Calculated properties

BaAu2Cd5 (Immm), (103) surface
functional: DFT-r2SCAN
workfunction: 3.46 eV

TiSb2 (titanium diantimonide) (I4/mcm, #140), (101) surface plane
functional: DFT-r2SCAN
workfunction: 4.31 eV

Y3MgN (Imma, #74), (110) surface plane
functional: DFT-r2SCAN
workfunction: 3.91 eV

SrCu2Ga (R-3m), (0001) surface
functional: DFT-r2SCAN
workfunction: 2.47 eV

CaPt4Si2 (P4_2/mnm, #136), (100) surface plane
functional: DFT-r2SCAN
workfunction: 3.21 eV

Rh3Ge (I4/mcm, #140), (211) surface plane
functional: DFT-r2SCAN
workfunction: 4.74 eV

Ir3Si2 (P-3m1, #164), (0001) surface plane
functional: DFT-r2SCAN
workfunction: 5.23 eV

Mg2Ni2H5 (P4/mmm, #123), (110) surface plane, no spin
functional: DFT-PBEsol
workfunction: 4.14 eV

LiPrGe2 (Pnma, #62), (210) surface plane
functional: DFT-r2SCAN
workfunction: 3.65 eV

CoAs (cobalt arsenide) (P6_3/mmc, #194), (20-21) surface plane
functional: r²SCAN+rVV10
workfunction: 4.88 eV

MnFe3Al (P2_1/c, #14), (22-1) surface plane
functional: DFT-r2SCAN
workfunction: 4.51 eV

D022 VPt3 (I4/mmm), (001) surface
functional: DFT-r2SCAN
workfunction: 4.87 eV

Ti6IrGa (Pm-3, #200), (321) surface plane
functional: DFT-r2SCAN
workfunction: 3.60 eV

Ho2GaSi (P2_1/m, #11), (012) surface plane
functional: DFT-r2SCAN
workfunction: 3.72 eV

Zr2GaN (P6_3/mmc, #194), (21-30) surface plane
functional: DFT-r2SCAN
workfunction: 3.08 eV

BaMg2RhH8 (P4_2/mmc, #131), (103) surface plane
functional: DFT-r2SCAN
workfunction: 2.94 eV

Li4RuH5 (I4/m, #87), (110) surface plane
functional: DFT-r2SCAN
workfunction: 1.13 eV

ZrTi2Ni (Cmcm, #63), (130) surface plane, no spin
functional: DFT-r2SCAN
workfunction: 4.26 eV

HoCoAl2 (Cmcm, #63), (010) surface plane, no spin
functional: DFT-r2SCAN
workfunction: 2.76 eV

TiMnPt2 (P4/mmm, #123), (101) surface plane
functional: DFT-r2SCAN
workfunction: 4.00 eV

YAu3Ga2 (Pnma, #62), (110) surface plane
functional: DFT-r2SCAN
workfunction: 4.17 eV

TaGe (Pnma, #62), (210) surface plane
functional: DFT-r2SCAN
workfunction: 4.41 eV

GdNi2B2 (C2/c, #15), (31-1) surface plane
functional: DFT-r2SCAN
workfunction: 3.91 eV

kagome iron monostannide (P6/mmm, #191), (10-10) surface plane
functional: DFT-r2SCAN
workfunction: 4.32 eV
measured: FeSn (hexagonal kagome (alternating Fe3Sn and Sn2 layers), P6/mmm): work function 4.1 eV (film, (0001) face, secondary electron cut-off photoemission)